First-principles data

- Bi2Ru2O7 (bismuth ruthenium oxide) (space group No. 227), (110)-plane biaxial strain: -1%: r2SCAN D_calc 9.025 g/cm3, average nearest-neighbor distance 2.046 Å, shortest Ru–neighbor distance in the first coordination shell 1.977 Å, maximum distance from Ru to its first-shell neighbors 1.998 Å, perpendicular strain ε⊥ along the (110) normal 0.771 %
- MnCl2 (manganese chloride), 2D sheet: r2SCAN (remark: not the ground state) heat of formation -1.62 eV atom⁻¹
- TaNbC (tantalum niobium carbide) (space group No. 156): r2SCAN heat of formation -0.68 eV atom⁻¹
- CdZnO2 (space group P3m1), -2.25% biaxial strain in the (0001) plane: PBE cell parameter a 3.338 Å, c 17.48 Å, D_calc 6.198 g/cm3, average nearest-neighbor distance 2.046 Å, shortest O–neighbor distance in the first coordination shell 1.954 Å, maximum distance from O to its first-shell neighbors 2.205 Å
- normal spinel Mg2TiO4 (space group Fd-3m), at 10 GPa: PBEsol theoretical Eg^dir 4.702 eV
- ZrSiC2 (space group No. 156), P3m1 chemical order, 12% hetero-pairs: PBEsol volume 13.2 A^3/atom
- FePt2Ni intermetallic (space group No. 10): PBEsol mean bond length between the Pt site and its 12 nearest neighbours 2.659 Å
- HfMo2N3 (hafnium molybdenum nitride) (space group No. 194), (11-20) in-plane biaxial strain of +3%, no out-of-plane cell relaxation: r2SCAN average nearest-neighbor distance 2.247 Å, shortest Hf–neighbor distance in the first coordination shell 2.288 Å, maximum distance from Hf to its first-shell neighbors 2.302 Å
- AlBN2 (space group No. 187), 4 GPa: HSE06@PBE theoretical Eg^dir 3.480 eV
- hexagonal diamond Si (space group P63/mmc), +2.4% uniaxial strain along [1-100], other dimensions held: SCC-DFTB (tight binding) total energy per atom referenced to zero strain 6.617 meV atom⁻¹, uniaxial stress σ (positive in tension) 4.281 GPa
- beta-Y2Si2O7 (space group C2/m), +1.12% shear strain between [010] and [100]: PBEsol0 theoretical band gap 7.14 eV
- CuAl2-type CrSb2, AFM, alternating (110) planes: PBE density of states N(E) averaged over approximately EF ± 0.4 eV 0.660 states/eV per atom, largest single-site spin moment (m_max) 2.295 μB, ΔE vs. ferromagnetic start 9.08 meV per Cr atom; vs experimental value: CrSb2 (orthorhombic marcasite, Pnnm): ordered moment 1.9 μB (for Cr, neutron diffraction)
- Ag5Pb2O6 (silver lead oxide) (space group No. 162), (11-20)-plane biaxial strain: -1.5%: PBE volume 15.7 A^3/atom; vs experimental value: unstrained Ag5Pb2O6 (P-31m): volume 15.13 Å³/atom (diffraction)
- cubic SrVO3 (space group Pm-3m): CHGNet 0.3.0 (machine-learned potential) volume 11.9 A^3/atom; vs experimental value: volume 11.33 Å³/atom (diffraction)
- ordered GaAs0.25Sb0.75 (space group No. 8): LDA (remark: doubtful: it includes the strain energy of another functional's geometry) heat of formation -0.15 eV atom⁻¹
- rocksalt LaN (space group No. 225): HSE06 theoretical Eg^dir 0.807 eV